Simulation summary

Experiment gives CuGaTe2 (I-42d) a band gap of 1.23 eV (chalcopyrite). With HSE, we obtain for chalcopyrite CuGaTe2 a calculated widest gap near the Fermi level of 1.324 eV and a calculated gap between filled and empty levels of 1.324 eV.

Calculations on Zn25Fe2Se27 [I-4m2, tetragonal] (middle dopant–dopant configuration) with HISS yield a calculated widest gap near the Fermi level of 2.820 eV, a calculated gap between filled and empty levels of 2.820 eV, a net spin moment of the cell of 8 μB and a largest spin moment on one atom of 3.586 μB.

Calculations on Te replacing Br (Te_Br) in Tl2PdCl3Br [Amm2, orthorhombic] (substituted fraction x = 1/4) with GGA-PBEsol (remark: doubtful) yield a calculated widest gap near the Fermi level of 0.202 eV.

In the lab, undoped SrO (Fm-3m) shows a band gap of 5.7 eV. Calculations on Bi substituting for Sr in rock-salt SrO [Fm-3m] (1 in 16) with DD-r2SCANH yield a calculated widest gap near the Fermi level of 4.505 eV and a calculated gap between filled and empty levels of 0.000 eV.

Calculations on a two-dimensional structure of ordered W0.2Mo0.8S0.8Se1.2 with MS1 yield a calculated widest gap near the Fermi level of 1.717 eV and a calculated gap between filled and empty levels of 1.717 eV.

With HSE, we obtain for Zn2MnPN4 [Fmm2, orthorhombic] a calculated widest gap near the Fermi level of 1.298 eV, a calculated gap between filled and empty levels of 1.131 eV and a largest spin moment on one atom of 3.561 μB.

Calculations on TiSn2PtS8 [P-3m1, trigonal] with HSE06+D3(BJ) yield a calculated widest gap near the Fermi level of 0.957 eV and a calculated gap between filled and empty levels of 0.957 eV.

With HSE, we obtain for a neutral Ge-on-Te antisite in a sheet of GeTe (32-atom cell) a calculated widest gap near the Fermi level of 1.404 eV and a calculated gap between filled and empty levels of 1.404 eV.

As measured, undoped MgMoO4 (C2/m) has a band gap of 4.97 eV (single crystal, optical absorption edge). Calculations on P replacing Mg (P_Mg) in wolframite-type MgMoO4 (substituted fraction x = 1/4) with HSE12 (remark: doubtful) yield a calculated widest gap near the Fermi level of 2.167 eV.

Calculations on ordered MgSi0.5Ge0.5O3 [P1, triclinic] with BLYP (remark: doubtful) yield a calculated widest gap near the Fermi level of 1.161 eV.

With r²SCAN, we obtain for neutral antisite P on the Ga sublattice (P_Ga) (next to 1 N) in Ga2Al2NP3 [P3m1, trigonal] (32-site supercell) a calculated widest gap near the Fermi level of 0.271 eV and a calculated gap between filled and empty levels of 0.000 eV.

Calculations on Fr2PtH2 [I4/mmm] with HSE yield a calculated widest gap near the Fermi level of 2.006 eV and a calculated gap between filled and empty levels of 2.006 eV.

Experiment gives undoped AlN (adamantine, P63mc) a band gap of 6.2 eV (300 K). With DSH, we obtain for Fe replacing Al (Fe_Al) in B1 AlN (substituted fraction x = 1/16) (remark: doubtful: the run may have ended in a false, metastable or unconverged electronic or spin state) a calculated widest gap near the Fermi level of 3.019 eV, a calculated gap between filled and empty levels of 3.019 eV, a net spin moment of the cell of 1 μB and a largest spin moment on one atom of 1.099 μB.

With DD-PBE0, we obtain for RbAgC2 [P4/mmm, tetragonal] a calculated widest gap near the Fermi level of 4.772 eV and a calculated gap between filled and empty levels of 4.772 eV.

Calculations on a neutral O vacancy (V_O) (site 1 of 4) in Gd3BiO7 [Cmcm, orthorhombic] (44-site supercell) with DD-RSH-CAM yield a calculated widest gap near the Fermi level of 2.303 eV, a calculated gap between filled and empty levels of 2.303 eV, a net spin moment of the cell of 84 μB and a largest spin moment on one atom of 6.988 μB.

With DD-RSH-CAM, we obtain for Al3PSb2 [Pm, monoclinic] a calculated widest gap near the Fermi level of 1.295 eV and a calculated gap between filled and empty levels of 1.295 eV.

Calculations on ordered BeSn0.5Si0.5As2 [I-4, tetragonal] with GW (G₀W₀@r2SCAN) yield a calculated widest gap near the Fermi level of 1.379 eV and a calculated gap between filled and empty levels of 1.379 eV.

Calculations on BeSiSb2 [I-42d, tetragonal] with HSE yield a calculated widest gap near the Fermi level of 0.956 eV and a calculated gap between filled and empty levels of 0.956 eV.

Calculations on S substituting for Cl in CsClF2 [C2/m] (1 in 8) with LC-ωPBE (remark: doubtful) yield a calculated widest gap near the Fermi level of 8.159 eV.

Calculations on Al substituting for Ga (site 3 of 7) in InGa7P8 [R3m] (1 in 21) with WC yield a calculated widest gap near the Fermi level of 1.110 eV and a calculated gap between filled and empty levels of 1.110 eV.

When GaP0.25As0.75 (alloy, F-43m) is measured, the band gap is 1.72 eV (film, photoluminescence). With HSE, we obtain for neutral antisite Ga on the As sublattice (Ga_As) (site 2 of 2) in ordered GaP0.25As0.75 [P-4m2, tetragonal] (32-site supercell) a calculated widest gap near the Fermi level of 0.899 eV and a calculated gap between filled and empty levels of 0.000 eV.

As measured, undoped RuSi4P4 (P1) has an optical gap of 1.9 eV (at an unstated temperature, by diffuse reflectance). With HSE, we obtain for As replacing P (As_P) (site 4 of 4) in RuSi4P4 [P1, triclinic] (substituted fraction x = 1/24) a calculated widest gap near the Fermi level of 2.240 eV and a calculated gap between filled and empty levels of 2.240 eV.

Calculations on a sheet of InSbSSe2 with HSE yield a calculated widest gap near the Fermi level of 1.312 eV and a calculated gap between filled and empty levels of 1.312 eV.

With DD-PBE0, we obtain for a neutral Rb vacancy (V_Rb) in Rb2PbTe2 [Ibam, orthorhombic] (30-site supercell) (remark: doubtful: the k-mesh, or the interpolation on it, may be too coarse) a calculated widest gap near the Fermi level of 1.693 eV and a calculated gap between filled and empty levels of 0.639 eV.